DFT results

Within HSE06, Ga3Al2AsSb4 [Imm2, no. 44] (uniaxial strain ∥ [010]: +0.75%) (remark: without LO-TO splitting) is found to have a maximum zone-center phonon frequency (no LO-TO splitting) of 348 cm^-1. Within r2SCAN, BaAuIn3 [I4mm] is found to have a lattice parameter a of 4.812 Å, a cell length c of 12.05 Å, a density of 8.079 g/cm³ and an average distance from each atom to its closest neighbor of 2.956 Å. Within HSE12, CdSnAsSb [R3m, no. 160] is found to have a cell volume per atom of 31.5 Å³ per atom. Mg3Hf2ZrPd6 [Immm, no. 71] was studied in r2SCAN, where its mean density of states in a window of roughly ±0.4 eV centred on EF equals 0.567 states/eV per atom. NaGaO2 [R-3m, no. 166] was studied in vdW-DF3-opt2, where its cell volume per atom equals 10.4 Å³ per atom. As measured, NaGaO2 (Pna21) has a volume of 13.12 Å³/atom (diffraction). Within PET-MAD-S 1.6+D3(BJ) (machine-learned potential), La2SeF2Cl2 [R-3m, no. 166] (uniaxial strain ∥ [1-100]: -1.2%) is found to have an E_strained − E_unstrained of 0.890 meV per atom and a σ_uniaxial (tensile > 0) of -1.123 GPa. LaSbO4 [I41/a] was studied in HSE06, where its ΔEf equals -2.38 eV/atom. RbKCd2As2 [C2/m, no. 12] was studied in HSE06, where its cell volume per atom equals 31.6 Å³ per atom.